DFT results

- Na2LiSb (P63mc): PBEsol theoretical band gap 0.72 eV
- CuYO$_2$ (P6$_3$/mmc), lattice fixed to that of CuInO$_2$: WC theoretical band gap 2.67 eV; vs experiment: unstrained CuYO2 (phase not stated): optical gap 3.5 eV
- B2 RuGa (Pm-3m), +2% biaxial strain in the (110) plane: r2SCAN theoretical band gap 0.00 eV
- TiNbN2 (P-6m2): WC theoretical band gap 0.00 eV
- NaYSe$_2$ (R$\bar{3}$m), ε$_{biax}$ = -2.4% in the (0001) plane: HSE06@PBE theoretical band gap 2.53 eV
- B4SbP3 (P-43m): HSE06@PBE theoretical band gap 1.59 eV
- Sc$_2$AlN$_3$ (P$\bar{3}$m1): PBEsol theoretical band gap 0.26 eV
- RuRhAgCu (F$\bar{4}$3m), lattice fixed to that of RuRhAgAl: r2SCAN theoretical band gap 0.00 eV
- GaAlN$_2$ (R$\bar{3}$m), under uniaxial strain of +1.6% in the [0001] direction, other dimensions fixed: LDA theoretical band gap 1.99 eV
- ZnTe (F-43m), +3% uniaxial strain along [111]: GLLB-SC theoretical band gap 1.85 eV; vs experiment: unstrained ZnTe (cubic, F-43m): band gap 2.26 eV (300 K)
- rock-salt CaO (Fm-3m), +3% uniaxial strain along [001], other dimensions held: rSCAN theoretical band gap 4.17 eV; vs experiment: unstrained CaO (rocksalt, Fm-3m): band gap 6.9 eV
- CdCl2 (R-3m), at 6 GPa: LDA theoretical band gap 3.12 eV; vs experiment: CdCl2 (R-3m) at ambient pressure: band gap 6.4 eV (single crystal, near-normal-incidence reflectance)
- α-AlF3 (R-3c): HSE06 theoretical band gap 10.31 eV; vs experiment: band gap 11.0 eV (approximate value)
- hexagonal indium nitride: r2SCAN+D3(BJ) (remark: doubtful: so small a gap may close between the k-points) theoretical band gap 0.07 eV; vs experiment: band gap 0.7 eV (photoluminescence)
- wurtzite boron phosphide (P6$_3$mc): HSE06 theoretical band gap 1.78 eV; vs experiment: BP (F-43m): band gap 2.0 eV (298 K)
- wurtzite AlN (P63mc), -2.25% biaxial strain in the (0001) plane: GW (G0W0@PBE) theoretical band gap 6.06 eV; vs experiment: unstrained AlN (wurtzite, P63mc): band gap 6.2 eV (300 K, direct)